Simulation summary

As measured, VBO3 (R-3c) has a saturation moment per atom of 0.362 μB (single crystal, static magnetisation). When calcite-type vanadium borate (R-3c) is calculated with rVV10, the magnetic moment is 0.4 μB per atom.